DFT results

Within rev-vdW-DF2, ordered GeS0.5Se0.25Te0.25 (Pm, monoclinic) (+3% (001) biaxial strain, out-of-plane dimension fixed) is found to have a mean distance to the nearest neighbour of 2.518 Å, a shortest distance from S to its first shell of neighbours of 2.418 Å and a longest distance from S to its first shell of neighbours of 2.538 Å.
Within r2SCAN, lithium hexafluoroarsenate (LiAsF6) (R-3, rhombohedral) (+1.6% (0001) biaxial strain) (remark: doubtful: two programs disagree under PBEsol) is found to have a volume of 12 Å³/atom.
Within PBE, Fe2CaPbO6 (P4/mmm, tetragonal) is found to have a volume of 11 Å³/atom.
InTiN2 (C2/m, monoclinic) (ε_[010] = +1%, uniaxial) was studied in PBE, where its lattice constant a equals 10.39 Å, its lattice constant b equals 3.167 Å, its lattice constant c equals 5.697 Å, its density equals 6.840 g/cm³, its mean distance to the nearest neighbour equals 2.156 Å and its shortest distance from In to its first shell of neighbours equals 2.227 Å.
α-gallium oxide (R-3c, rhombohedral) (ε_[0001] = -2%, uniaxial) was studied in PW91, where its theoretical band gap equals 2.8 eV. In experiments on unstrained Ga2O3 (α, corundum, R-3c), the band gap is 5.1 eV.
3R-gallium selenide (+1% (0001) biaxial strain) was studied in PET-OMAD-S+D3(BJ) (machine-learned potential), where its volume equals 23 Å³/atom. When unstrained GaSe (P63/mmc) is measured, the volume is 24.24 Å³/atom (diffraction).
Within MACE-MPA-0 (machine-learned potential), Pb3CdSe2Te2 (R3m) (+1.5% shear strain between [11-20] and [1-100]) is found to have an energy relative to the unstrained cell of 0.266 meV/atom and a shear stress of 0.180 GPa.
AlIn5P3As3 (P3m1, trigonal) was studied in PET-OMAD-S (machine-learned potential), where its shear modulus (Hill average) equals 29.35 GPa, its Young's modulus (Hill average) equals 75.92 GPa, its elastic constant C11 equals 107.2 GPa, its elastic constant C12 equals 41.93 GPa, its elastic constant C13 equals 34.65 GPa and its elastic constant C33 equals 114.3 GPa.
aluminum hydride (AlH3) (Pnnm, orthorhombic) (ε_[100] = +1%, uniaxial) was studied in SevenNet-0 (machine-learned potential), where its volume equals 10 Å³/atom. In experiments on unstrained AlH3 (Pnnm), the volume is 9.52 Å³/atom (293 K, diffraction).
Ru4WNbTa2 (P4mm, tetragonal) was studied in BLYP, where its density of states within about 0.2 eV of the Fermi level equals 0.942 states/eV per atom.
Within PBE+U, VLiOF2 (C2/c, monoclinic) is found to have a net magnetic moment of 0.0 μB/atom.
Within rev-vdW-DF2, MoTaS4 (P-6m2, hexagonal) (+1.5% (0001) biaxial strain, out-of-plane dimension fixed) is found to have a density of states within about 0.2 eV of the Fermi level of 0.404 states/eV per atom.
Within PET-OMat-S+D3(BJ) (machine-learned potential), BiSbTe3 (R3m) (+2.25% uniaxial strain along [1-100], other dimensions held) is found to have an energy relative to the unstrained cell of 3.270 meV/atom and a uniaxial stress, positive in tension of 1.376 GPa.
NiZnCsF6 (Imma, orthorhombic) was studied in PBE+U, where its lattice constant a equals 7.339 Å, its lattice constant b equals 7.472 Å and its lattice constant c equals 10.43 Å.
zinc-blende aluminum phosphide (F-43m, cubic) (+2.25% [110]/[001] shear strain) was studied in LDA, where its lowest optical phonon at the zone centre (negative if imaginary) equals 437.6 cm⁻¹.
dinickel germanide (Ni2Ge) (P6_3/mmc, hexagonal) (constrained to the Ni2In lattice) was studied in LDA, where its net magnetic moment equals 0.0 μB/atom.